Simulation summary

Calculations on a (010)-oriented film of TaTiSi2 (thickness ≈ 10 Å, indices referred to the ordered cell, Nb substituted for the outermost Ta) with PBEsol yield an E_vac − EF of 4.09 eV.

With r2SCAN, we obtain for a (001)-oriented film of nickel sulphide (thickness ≈ 14 Å) an E_vac − EF of 5.32 eV.

Calculations on a (10-11) slab of Cu2Al3 (P-3m1) (8.8-Å-thick slab) with PBEsol+D3(BJ) yield an E_vac − EF of 4.23 eV.

Calculations on a (110) film of MgRh (about 11 Å thick, with Ni for the outermost Rh) with PBE yield an E_vac − EF of 3.83 eV.

With PBE, we obtain for a (100) slab of FeSbAs (Pmn21) (4.5-Å-thick slab) (remark: doubtful) an E_vac − EF of 4.39 eV.

Calculations on the (11-20) surface of delafossite PdCoO2 (R-3m) (4.3 Å film) with PBEsol yield an E_vac − EF of 4.64 eV. Experimentally, PdCoO2 (R-3m) has a work function of 7.8 eV (single crystal, (0001) face, scanning tunnelling microscopy).

Calculations on an atomically thin sheet of CoSb2Te4 (R-3m) (2-layer-thick film) with optB88-vdW yield an E_vac − EF of 4.07 eV.

Calculations on the (001) surface of IrO2 (P42/mnm) (7.9 Å film) with PBE yield an E_vac − EF of 4.96 eV.